Ba2YCu3O8 (P4/mmm, No. 123), (001)-plane biaxial strain: -1%; SevenNet-l3i5 (machine-learned potential); volume 12.7 Å³/atom
GeSiO4 (Imm2, No. 44), pressurized to 5 GPa; PET-OMat-S (machine-learned potential); volume 16.7 Å³/atom
Cd3Sn2MgO6 (P4mm, No. 99); DFT (LDA); volume 15.4 Å³/atom
NbZr3O8 (R-3m, No. 166), pressurized to 7.5 GPa; DFT-PBEsol; volume 10.4 Å³/atom
PbCdSeTe (R3m, No. 160); DFT-r2SCAN; volume 28.7 Å³/atom
Ga3AlN4 (Pm, No. 6), (001)-plane biaxial strain: -1.5%; DFT-PBEsol; volume 10.9 Å³/atom
GeNbCSn (P3m1, No. 156); DFT-PBE; volume 18.8 Å³/atom
zinc selenogallate (C2, No. 5); DFT-PBEsol; volume 23.6 Å³/atom
GeSi3C4 (Pmm2, No. 25); DFT-PBEsol; volume 10.8 Å³/atom
TaTiN (P4/nmm, No. 129), (100)-plane biaxial strain: +1%; DFT-r2SCAN; volume 12.7 Å³/atom
AgAl (Pmmn), -1.2% biaxial strain in the (010) plane; DFT-PBE; volume 16.7 Å³/atom; vs experiment: unstrained AgAl (R-3m): volume = 17.18 Å³/atom (diffraction)
IrCoNi2Si8 (R3m), at 6 GPa; DFT-PBE; volume 13.3 Å³/atom
WAg3 (I4/mmm, No. 139); DFT-PBE; volume 17.0 Å³/atom
palladium monosilicide (P63/mmc, No. 194); DFT-r2SCAN; volume 15.6 Å³/atom; vs experiment: PdSi (Pnma): volume = 14.51 Å³/atom (diffraction)
GaAlBi2 (P3m1, No. 156); DFT-r2SCAN; volume 32.4 Å³/atom
Bi2FeInO6 (R3, No. 146); DFT-PBE; volume 14.0 Å³/atom
Y2Fe17C (C2/m, No. 12); DFT-PBE; volume 13.0 Å³/atom
HfCoNi2Si4 (Pm, No. 6), uniaxially strained by +0.8% along [100]; SevenNet-l3i5 (machine-learned potential); volume 13.8 Å³/atom
ZrTiSi4 (C2/m), +0.5% biaxial strain in the (010) plane; DFT-PBEsol; volume 15.2 Å³/atom
Ge3Sn2Se2Te3 (I4mm, No. 107), pressurized to 2 GPa; DFT-PBE; volume 27.2 Å³/atom
LiAg2As (Fm-3m, No. 225); DFT-PBEsol; volume 16.3 Å³/atom
PbGeCSi (Pm, No. 6), (001)-plane biaxial strain: +1%; DFT-PBEsol; volume 21.6 Å³/atom
Mo2Fe2N (P4/mmm, No. 123); DFT-PBEsol; volume 11.3 Å³/atom
Ti2Mo2CN (I-4m2, No. 119), (100)-plane biaxial strain: +1.2%; DFT-PBE; volume 13.0 Å³/atom
gamma-Au5Zn8 (I-43m, No. 217); PET-OMat-S (machine-learned potential); volume 16.1 Å³/atom; vs experiment: volume = 15.32 Å³/atom (diffraction)
tetragonal SrTiO3 (I4/mcm); DFT-PBE; volume 12.2 Å³/atom; vs experiment: volume = 11.84 Å³/atom (diffraction)
MgZn4O5 (C2/m, No. 12), (001)-plane biaxial strain: -1.5%; rigid-ion Morse (force field); volume 9.0 Å³/atom
NiTi (P21/m); rev-vdW-DF2; volume 13.6 Å³/atom; vs experiment: volume = 13.68 Å³/atom (diffraction)
BaLaMn2O6 (P4/mmm), spins ferromagnetic; DFT-PBE; volume 12.2 Å³/atom
rutile magnesium difluoride (P42/mnm, No. 136); DFT-PBEsol; volume 10.9 Å³/atom; vs experiment: volume = 10.73 Å³/atom (diffraction)
cadmium selenite (Pnma, No. 62); DFT-PBEsol; volume 13.5 Å³/atom; vs experiment: volume = 13.43 Å³/atom (298 K, diffraction)
TaNbO4 (Cmmm), at 4 GPa; DFT (LDA); volume 11.5 Å³/atom